Calculated properties

OFR2 gives ε-FeSi (P2_13, no. 198) a theoretical largest spacing between adjacent energy levels near the Fermi level of 0.235 eV and a theoretical energy gap between occupied and unoccupied states of 0.235 eV. As measured, FeSi (P213) has a band gap of 0.06 eV (cubic, single crystal, electrical resistivity).
r2SCAN+rVV10 predicts that substitutional titanium on the vanadium site in NiVO4 (Imma, no. 74) (1 in every 6 substituted) (remark: doubtful: it includes the strain energy of another functional's geometry) has a substitution energy E_sub of -0.53 eV.
mBEEF predicts that substitutional calcium on the zirconium site in monoclinic ZrO2 (P2_1/c, no. 14) (1 in every 8 substituted) has a theoretical largest spacing between adjacent energy levels near the Fermi level of 3.355 eV and a theoretical energy gap between occupied and unoccupied states of 0.702 eV. Experimentally, undoped ZrO2 (P21/c) has a band gap of 5.5 eV.
LDA predicts that the (0 0 1) surface of PbO2 (Pnma, no. 62) (film 14.1 angstroms in thickness) (remark: doubtful: the gap is so narrow that the bands may be crossed or inverted) has a theoretical direct band gap of 0.222 eV.
optB88-vdW predicts that W2GeSi3 (P2_1/m, no. 11) has a density of states N(E) averaged over approximately EF ± 0.4 eV of 0.151 states/eV per atom.
r2SCAN gives substitutional phosphorus on the arsenic site in CuCo2As2O8 (P-1, no. 2) (1 in every 8 substituted) a unit-cell parameter a of 5.016 Å, a b-axis length of 5.304 Å, a cell length c of 6.628 Å, a ⟨d⟩ from the doped site to its 4 NNs of 1.549 Å and a relative variation of the volume per atom of -0.954 %.
r2SCAN+rVV10 predicts that a neutral arsenic vacancy (site 8 of 8) in GaAl3As4 (R3m, no. 160) (48 atoms/cell) has a net magnetic moment of the simulation cell (spin only) of 1 Bohr magnetons and a max. atomic spin moment ms of 0.139 Bohr magnetons.
r2SCAN+D3(BJ) predicts that substitutional ruthenium on the nickel site in CdI2-type NiO2 (1 in every 9 substituted) has a unit-cell parameter a of 2.818 Å, a cell length c of 4.334 Å, a ⟨d⟩ from the doped site to its 6 NNs of 1.957 Å and a relative variation of the volume per atom of 2.249 %.
PBEsol predicts that a neutral nitrogen vacancy (site 2 of 3) in HfTi7N4 (Imm2, no. 44) (36 atoms/cell) has a density of states N(E) averaged over approximately EF ± 0.4 eV of 0.578 states/eV per atom.
r2SCAN+D3(BJ) predicts that the (1 0 0) surface of Ag2SnS2Se (Cmc2_1, no. 36) (film 6.1 angstroms in thickness) has a surface energy per unit area of 0.33 J m⁻².
rVV10 predicts that TaMoS4 (Pc, no. 7) has an atomic volume of 19.1 Å^3/atom.
r2SCAN+rVV10 gives the (0 1 0) surface of MgInBr3 (Pnma, no. 62) (film 5.9 angstroms in thickness) a theoretical direct band gap of 3.730 eV.